At the BEEF-vdW level, orthorhombic Au1 Ca1 (Cmcm) (remark: doubtful: it relaxed to a cell whose proportions differ from the given one's by over 8%; without LO-TO splitting) shows an ω_max(Γ) of 172 cm⁻¹. At the HISS level, tetragonal Al2 S4 Sr1 (I422) (remark: without LO-TO splitting) shows an ω_max(Γ) of 533 cm⁻¹. According to rVV10, trigonal Hf1 S5 Se1 Ti2 (P3m1) (same cell size and shape as HfZr2S5Se) (remark: without LO-TO splitting) has an ω_max(Γ) of 307 cm⁻¹. At the PBEsol level, rhombohedral ordered In0.5Ga0.5Se (R3m) (remark: without LO-TO splitting) shows an ω_max(Γ) of 192 cm⁻¹. At the r2SCAN level, rhombohedral Cd1 Ga4 P4 Se1 (R3m) (same cell size and shape as CdGa4As4Se) (remark: without LO-TO splitting) shows an ω_max(Γ) of 341 cm⁻¹. At the PBEsol level, Ba2Au3Ga (Pmm2) (remark: without LO-TO splitting) shows an ω_max(Γ) of 180 cm⁻¹. At the PBEsol level, hexagonal Ga1 Mo1 Ni1 (P-62m) (remark: without LO-TO splitting) shows an ω_max(Γ) of 254 cm⁻¹. According to PBEsol, cubic Al1 Au2 Ti1 (Fm-3m) (remark: without LO-TO splitting) has an ω_max(Γ) of 225 cm⁻¹. At the PBEsol level, hexagonal La1 Pt1 Sn1 (P-6m2) (-3.6% biaxial strain parallel to (11-20), zero out-of-plane strain) (remark: without LO-TO splitting) shows an ω_max(Γ) of 202 cm⁻¹. According to HSE06, monoclinic Ba4 P1 Pt1 (P2/m) (-1% biaxial strain parallel to (010)) (remark: without LO-TO splitting) has an ω_max(Γ) of 209 cm⁻¹. According to HSE06+D3(BJ), monoclinic Po1 Se2 (C2/m) (remark: without LO-TO splitting) has an ω_max(Γ) of 220 cm⁻¹. According to PBEsol, tetragonal Cl2 Cs1 Cu1 (P4/nmm) (remark: without LO-TO splitting) has an ω_max(Γ) of 251 cm⁻¹. According to CHGNet 0.3.0+D3(BJ) (machine-learned potential), monoclinic Mo1 S1 Se1 (Cm) (+1.5% biaxial strain parallel to (100)) (remark: without LO-TO splitting) has an ω_max(Γ) of 389 cm⁻¹. When Mo1 S1 Se1 (P3m1) is measured, the highest zone-centre phonon is 442 cm⁻¹ (film, 1 layer, 10 K, Raman). At the HSE06 level, monoclinic ordered In0.5Ga1.5Se2Te (Cm) (remark: without LO-TO splitting) shows an ω_max(Γ) of 282 cm⁻¹. At the rev-vdW-DF2 level, orthorhombic HgO (remark: without LO-TO splitting) shows an ω_max(Γ) of 550 cm⁻¹. At the r2SCAN+rVV10 level, hexagonal BN (sheared by +3.6% between the [11-20] and [0001] axes) (remark: doubtful: differences from other cells or methods may come from unequal k-meshes, smearings or other settings; without LO-TO splitting) shows an ω_max(Γ) of 1371 cm⁻¹. In the lab, unstrained BN (hexagonal, AA' stacking, P63/mmc) shows a highest zone-centre phonon of 1366 cm⁻¹ (Raman spectroscopy).